Computed values

| compound | symmetry | case | theory | formation energy [eV per atom] | experiment |
|---|---|---|---|---|---|
| ThCa2I6 | P-3m1, no. 164 | - | r2SCAN+rVV10 | -1.61 | - |
| YCaON | P4/mmm, no. 123 | - | DFT-r2SCAN | -2.54 | - |
| MoAl3O6 | R-3, no. 148 | - | DFT-HSE06 | -2.78 | - |
| CaNi2Ge2 | I4/mmm | - | DFT-PBE | -0.54 | - |
| Pd2SrSi2 | I4/mmm, no. 139 | - | DFT-r2SCAN | -0.76 | - |
| K2LiMoCl6 | R3 | - | r2SCAN+U+rVV10 | -1.83 | - |
| Ir6Mn6Tc | P4/mmm, no. 123 | - | DFT-r2SCAN | -0.41 | - |
| Ag2Na2O3 | Pmma, no. 51 | - | DFT-r2SCAN | -0.75 | - |
| Ga3Co4Mn | Im-3m, no. 229 | - | DFT-PBE | -0.22 | - |
| alpha-AlCaF5 | - | - | DFT-HSE06 | -3.89 | - |
| Al4BiSe5 | Amm2, no. 38 | - | r2SCAN+rVV10 | -0.81 | - |
| TiIn2Br6 | R-3, no. 148 | - | r2SCAN+rVV10 | -1.10 | - |
| Cu10PaSr | R3m, no. 160 | - | DFT-r2SCAN | 0.01 | - |
| CuTiSiAs | P4/nmm, no. 129 | - | r2SCAN+rVV10 | -0.53 | - |
| MnNiTeO6 | P42nm, no. 102 | - | DFT-HSE06 | -1.31 | - |
| K2B12H12 | Fm-3 | - | r2SCAN+rVV10 | -0.40 | - |
| SO3I2Cl | C2/m, no. 12 | - | HSE06+D3 | -0.64 | - |
| FeTiN2 | R-3m | no spin | r2SCAN+rVV10 | -0.98 | - |
| LuOCl | R-3m, no. 166 | - | DFT-PBE | -3.05 | formation enthalpy = -976.9 kJ/mol (powder, average of published experimental values) |
| Mn2TiO6 | P42/mnm | - | DFT-r2SCAN | -2.43 | - |
| NbBeKO4 | P63, no. 173 | - | r2SCANh | -2.74 | - |
| Li15Gd2Cu3 | P4/mmm | - | r2SCAN+rVV10 | -0.01 | - |
| InHg2CuTe4 | I-42m, no. 121 | - | DFT-r2SCAN | -0.28 | - |
| α-IrLi2O3 | C2/m, no. 12 | - | DFT-r2SCAN | -1.56 | - |